Computed values

Calculations on MgVO₃ (space group Cmcm) (+0.8% biaxial strain in the (100) plane) with PBEsol+U yield a magnetic moment per atom of 0.20 μ_B/atom.

Calculations on Re₂SSeTe₂ (space group P3m1) with rVV10 (remark: doubtful) yield a magnetic moment per atom of 0.04 μ_B/atom.

Calculations on TiVO₃ (space group R3c) with optB88-vdW (remark: not the ground state) yield a magnetic moment per atom of 0.48 μ_B/atom.

Calculations on manganese monotelluride (space group Cmc2₁) (+2.4% biaxial strain in the (100) plane) with optB88-vdW+U+SOC yield a magnetic moment per atom of 0.00 μ_B/atom.

Calculations on Ba₂IrNi (space group R3m) with HSE06+D3(BJ) yield a magnetic moment per atom of 0.16 μ_B/atom.

With PBEsol+SOC, we obtain for V2NiPd5 (space group I4/mmm) a magnetic moment per atom of 0.30 μ_B/atom.

Calculations on Mn₃Fe₂NiAl₆ (space group Cmmm) with DFT (PBEsol) yield a magnetic moment per atom of 0.49 μ_B/atom.

Calculations on Ni₅Pb (space group R32) (on the lattice of Pd5Pb) with AM05 yield a magnetic moment per atom of 0.29 μ_B/atom.

With HSE06 hybrid DFT, we obtain for AgAuNi₁₀ (space group C2/m) (remark: doubtful: the cell isn't fully relaxed) a magnetic moment per atom of 0.77 μ_B/atom.

Calculations on fct iron platinum with HISS yield a magnetic moment per atom of 1.85 μ_B/atom. In experiments on it, the net moment is 1.7 μB/atom.

With r2SCAN+D3(BJ), we obtain for HfRu₃N₄ (space group Pm3̄m) a magnetic moment per atom of 0.37 μ_B/atom.

Calculations on CrRu₂Pb (space group R3̄m) with WC yield a magnetic moment per atom of 0.00 μ_B/atom.

With HSE12s, we obtain for Ti₂FeIr₂PdAl₂ (space group P4̄m2) (+1% biaxial strain in the (001) plane) a magnetic moment per atom of 0.27 μ_B/atom.

With HSE06+D3(BJ), we obtain for MoVS₃Se (space group P3m1) a magnetic moment per atom of 0.17 μ_B/atom.

Calculations on caesium hexafluoroosmate(V) (space group R3̄m) with r2SCAN meta-GGA yield a magnetic moment per atom of 0.38 μ_B/atom.

With DFT-LDA, we obtain for Co₂NiAl (space group P4/mmm) (at 12 GPa) a magnetic moment per atom of 0.52 μ_B/atom.

Calculations on MgFeO₂ (space group P4/mmm) with r2SCAN meta-GGA (remark: doubtful: the run may have ended in a false, metastable or unconverged electronic or spin state) yield a magnetic moment per atom of 1.00 μ_B/atom.

Calculations on Ag₂Rh₃Zn (space group P4/mmm) with HSE06 hybrid DFT yield a magnetic moment per atom of 0.49 μ_B/atom.

With mBEEF, we obtain for HgRhF₆ (space group R3̄) a magnetic moment per atom of 0.12 μ_B/atom.

With DFT (PBEsol), we obtain for BaMnNiSbAs (space group C222₁) a magnetic moment per atom of 0.60 μ_B/atom.

Calculations on Sr₂Li₂CoO₂S₂ (space group I4/mmm) with HSE06 hybrid DFT yield a magnetic moment per atom of 0.30 μ_B/atom.

Calculations on gadolinium(III) arsenate (space group I4₁/amd) (+1.12% shear strain between [110] and [001]) with r2SCAN meta-GGA yield a magnetic moment per atom of 1.17 μ_B/atom.

With HSE12s, we obtain for Ca₂Mn₂Ge₂C (space group C2/m) a magnetic moment per atom of 1.14 μ_B/atom.

With DFT (PBEsol), we obtain for D019 WCo₃ (-2% uniaxial strain along [0001]) a magnetic moment per atom of 0.14 μ_B/atom.